First-principles data

* cubic GeC7 [P-43m]: PBEsol G_VRH 319.9 GPa, isotropic Young's modulus in the Voigt–Reuss–Hill (VRH) scheme 727.9 GPa, mixing energy relative to Ge and C in the Fd-3m structure 690.6 meV/atom, Voigt-Reuss-Hill Poisson ratio ν_VRH 0.138, H_V (empirical estimate) 48.30 GPa, longitudinal wave velocity of the polycrystalline aggregate 12.87 km/s
* orthorhombic W-Co-Ni compound W2CoNi [Pmmm]: PBE electronic density of states near the Fermi level (within about 0.2 eV) 0.682 states/eV per atom, average band velocity magnitude at E_F 3.883 10⁵ m/s
* zinc-blende aluminum phosphide(110) surface, d_slab = 11.6 Å: PBEsol+D3(BJ) ionization potential (IP) 5.94 eV
* alpha-gadolinium: PBEsol net magnetic moment μ 7.63 Bohr magnetons per atom; vs expt.: saturation moment per atom 7.55 μB (literature value for single crystal)
* ScAlO3 [R3c], (11-20) surface, 7.7 Å film: r2SCAN+D3(BJ) electron affinity (EA) 2.51 eV
* trigonal Ir-Co-Ni compound IrCo3Ni2 [P-3m1]: PBEsol formation energy 0.08 eV per atom
* orthorhombic cesium lanthanum zinc telluride (CsLaZnTe3) [Cmcm], neutral La vacancy defect, cell size N_atoms = 36: r2SCAN (remark: doubtful: the moment doesn't fit the electron count, so bands are partly filled on this k-mesh) total spin magnetic moment of the cell 2 μB, largest on-site spin moment 0.235 μB
* trigonal In2SeS [P3m1], ultrathin sheet, layer count 4: PBE+D3 electron effective mass 0.17 mₑ
* Li2AuP [P-3m1], neutral Au-on-P antisite, under +1.2% of biaxial strain in the (0001) plane (on the ordered crystal's own axes), 72-atom cell: TPSS electronic density of states near the Fermi level (within about 0.4 eV) 0.122 states/eV per atom
* Sb2SeTe2 [R3m], sheet, 2 layers: rev-vdW-DF2 electron effective mass 0.10 mₑ
* cubic aluminum magnesium zinc oxide (Al4MgZnO8) [F-43m]: PBE+D3 K_0 184 GPa
* In3P2Sb [P3m1]: LAK calculated E_LUMO − E_HOMO 0.138 eV